Computed values

According to OFR2, Ru7Al (Fm-3m) has a theoretical E_gap of 0.00 eV.
According to PBEsol+D3, RbPH (P1) (with the lattice vectors of CsPH) has a theoretical E_gap of 1.58 eV.
At the Hartree-Fock level, Cd2Al2Te4Se (P-3m1) shows a theoretical E_gap of 6.40 eV.
At the SCAN level, Y4S3O4 (Amm2) shows a theoretical E_gap of 2.55 eV.
According to HSE06+D3(BJ), PtSSe (R3m) (R3m chemical order, 50% hetero-pairs) has a theoretical E_gap of 0.84 eV.
According to TASK, Pb3Cd2S5 (I4/mmm) has a theoretical E_gap of 1.43 eV.
According to HSE06, LaCrO4 (I41/a) (spins alternating (001) planes) has a theoretical E_gap of 2.11 eV.
According to HSE06, Be2HgZn2Te5 (I-4m2) has a theoretical E_gap of 2.05 eV.
At the rev-vdW-DF2 level, Li3AuI4 (Amm2) (with the lattice vectors of Li3AgI4) shows a theoretical E_gap of 1.55 eV.
At the HSE12s level, MoPt2 (Immm) shows a theoretical E_gap of 0.00 eV.
At the HSE06 level, Mg2Y2Rh4SnSi3 (P1) shows a theoretical E_gap of 0.00 eV.
According to N12-SX, germanium diarsenide (Pa-3) has a theoretical E_gap of 0.00 eV. Measurements on GeAs2 (Pbam) find a band gap of 1.06 eV.
At the M08-SO level, Ga3Se2S (P3m1) (pressurized to 3 GPa) shows a theoretical E_gap of 3.33 eV.
At the BLYP level, RbLiGeF6 (P312) shows a theoretical E_gap of 5.39 eV.
According to LDA, Zr4Pt7Ge6 (Im-3m) has a theoretical E_gap of 0.00 eV.
At the GLLB-SC level, Ga4AlInN6 (Cmmm) (uniaxial [001] strain of +0.8%) shows a theoretical E_gap of 1.16 eV.
According to HSE06+D3(BJ), Nb2Re2S5Te3 (P3m1) (+2% biaxial strain parallel to (0001)) has a theoretical E_gap of 0.00 eV.
At the LDA level, CsNaTlPO4 (I-4) shows a theoretical E_gap of 3.21 eV.
At the HSE06 level, HfAuNi4 (F-43m) shows a theoretical E_gap of 0.00 eV.
According to BLYP, Ba4NiBiO8 (Cmmm) has a theoretical E_gap of 0.00 eV.
At the HSE12 level, Cu2Al3 (P-3m1) (+2.4% strain along the [1-100] axis, no transverse cell relaxation) shows a theoretical E_gap of 0.00 eV.
At the OFR2 level, Hf4WN4 (I4/m) (+1.2% biaxial strain in the (100) plane) shows a theoretical E_gap of 0.00 eV.
According to rev-vdW-DF2, GeAsS3 (C2/m) has a theoretical E_gap of 1.37 eV.
According to HSE06, AgRbK2Cl4 (P2/m) has a theoretical E_gap of 4.50 eV.
According to TM, Ti3Sn (Pm-3m) has a theoretical E_gap of 0.00 eV.
According to PBEsol, CoPt4Ni3Si4 (Pm) (-3% biaxial strain parallel to (001)) has a theoretical E_gap of 0.00 eV.
At the LDA level, Nb2Cu3Al (P63/mmc) shows a theoretical E_gap of 0.00 eV.
According to DD-r2SCANH, Sr2GeS3 (C2/c) (with the lattice vectors of Sr2SnS3) has a theoretical E_gap of 3.65 eV.
According to HSE06, Cs2CuBrCl6 (I4/mmm) (strained +4.5% in shear between [001] and [100]) has a theoretical E_gap of 1.55 eV.
According to HSE06, CrMn2Al5 (I4/mmm) has a theoretical E_gap of 0.00 eV.
At the PBEsol level, ordered Ta0.5Nb0.5C (P-3m1) (pressurized to 16 GPa) shows a theoretical E_gap of 0.00 eV.
According to HSE06+D3(BJ), C2N2O6S2 (C2/c) (pressurized to 6 GPa) has a theoretical E_gap of 5.27 eV.